Q: What does PBE+D3(BJ) give for MgCaAsI [Pmm2]?
A: The calculated E_g is 1.17 eV.

Q: What does DFT (PBEsol) give for Al₈BC₅ [R3̄m] (uniaxial [0001] strain of -1.6%)?
A: The mean strain normal to the load axis is 0.301 %.

Task: estimate the rVV10 result for NbCrS₄ [P6̄m2] ((0001) biaxial strain, ε = -1.2%) (remark: doubtful).
Answer: lattice strain perpendicular to the (0001) planes 0.473 %

Task: estimate the SevenNet-l3i5 (machine-learned potential) result for Hf₂PbCaO₆ [Pmm2] (remark: without LO-TO splitting).
Answer: highest Γ-point phonon frequency 743 cm⁻¹

Q: What does PET-OMat-S (machine-learned potential) give for Zr2FeCu3 [R-3m]?
A: The bulk modulus B is 123 GPa.

Q: What does PET-OMAD-S (machine-learned potential) give for Ga₃PO₇ [R3m] ((0001) plane strained biaxially by +3%, remaining dimensions unchanged)?
A: The energy difference ΔE with respect to the unstrained lattice is 19.83 meV atom⁻¹ and the average in-plane normal stress (+ tensile, − compressive) is 8.948 GPa.

Task: estimate the DFT-LDA result for sodium orthothiostannate (Na₄SnS₄) [P4̄2₁c].
Answer: calculated E_g^dir 2.025 eV

Task: estimate the PBE+D3(BJ) result for SnWS₄ [Pmma] (uniaxial [010] strain of +0.5%).
Answer: unit cell dimension a 11.12 angstrom, unit-cell parameter b 3.368 angstrom, length of lattice vector c 6.429 angstrom, theoretical density 5.943 g/cc, average distance from each atom to its closest neighbor 2.443 angstrom and minimum first-shell distance around S 2.360 angstrom

Task: estimate the MACE-MPA-0 (machine-learned potential) result for OsTl₂Br₆ [Fm3̄m].
Answer: formation enthalpy -0.66 eV per atom

Task: estimate the MACE-MPA-0 (machine-learned potential) result for NbSe2F [Amm2].
Answer: volume 27.7 A^3/atom

Q: What does DFT (PBE) give for SnAg₄SrO₄ [C2]?
A: The volume is 18.3 A^3/atom.

Q: What does DFT (PBE) give for Li2HOI [Pnma] (+5.4% shear strain between [100] and [010])?
A: The average distance from each atom to its closest neighbor is 1.710 angstrom.

Task: estimate the SevenNet-0 (machine-learned potential) result for SnZrBa₂O₆ [P4/mmm].
Answer: elastic stiffness c44 81.70 GPa

Q: What does DFT-LDA give for α-plumbous oxide?
A: The calculated E_g^dir is 2.115 eV.
Experiment gives it a smallest direct gap of 2.84 eV (300 K, optical absorption).

Task: estimate the DFT (PBE) result for In₄NP₂As [R3m].
Answer: volume 24.5 A^3/atom

Q: What does MACE-MPA-0 (machine-learned potential) give for PtRu₅ [Pmmn] ((001) biaxial strain, ε = +1.5%)?
A: The energy difference ΔE with respect to the unstrained lattice is 12.79 meV atom⁻¹ and the average in-plane normal stress (+ tensile, − compressive) is 9.397 GPa.

Task: estimate the r2SCAN meta-GGA result for Pb₂CdMgO₄ [P4mm].
Answer: volume 16.6 A^3/atom

Task: estimate the PET-OMat-S (machine-learned potential) result for SnGe [P3m1].
Answer: volume 30.3 A^3/atom

Task: estimate the CHGNet 0.3.0 (machine-learned potential) result for L10 FeNi ((001) plane strained biaxially by +1%, remaining dimensions unchanged).
Answer: energy difference ΔE with respect to the unstrained lattice 1.184 meV atom⁻¹ and average in-plane normal stress (+ tensile, − compressive) 1.669 GPa

Q: What does DFT (PBEsol) give for potassium metaniobate (KNbO₃) [Pm3̄m] ([111] axis strained by +2.4%, remaining dimensions unchanged) (remark: without LO-TO splitting)?
A: The highest Γ-point phonon frequency is 478 cm⁻¹.
In the lab, unstrained KNbO3 (cubic, Pm-3m) shows a highest zone-centre phonon of 815 cm⁻¹ (1180 K, LO3 mode, IR reflectance).

Q: What does DFT-LDA give for rock-salt CoO [Fm-3m] (remark: not the ground state)?
A: The total magnetic moment per atom is 1.45 μB per atom.

Q: What does DFT (PBEsol) give for tetragonal zinc(II) fluoride (uniaxial [100] strain of +0.8%)?
A: The length of lattice vector c is 3.134 angstrom, the theoretical density is 4.902 g/cc, the average distance from each atom to its closest neighbor is 2.031 angstrom, the minimum first-shell distance around F is 2.031 angstrom, the longest F bond length in the first coordination shell is 2.044 angstrom and the mean strain normal to the load axis is -0.340 %.
In the lab, unstrained ZnF2 (P42/mnm) shows a = 4.705, c = 3.134 Å (diffraction). In the lab, unstrained ZnF2 (rutile, P42/mnm) shows a density of 4.95 g/cm³ (296 K, X-ray density).

Q: What does HSE06 hybrid DFT give for a sheet of Hf6S10TeSe (+1% biaxial strain in its plane)?
A: The calculated E_g^dir is 1.531 eV.

Q: What does DFT (PBEsol) give for GeSb₂Se₄ [R3̄m] ((0001) biaxial strain, ε = -0.75%)?
A: The unit cell dimension a is 3.827 angstrom, the length of lattice vector c is 38.68 angstrom, the theoretical density is 6.418 g/cc, the average distance from each atom to its closest neighbor is 2.744 angstrom, the minimum first-shell distance around Sb is 2.800 angstrom and the longest Sb bond length in the first coordination shell is 2.800 angstrom.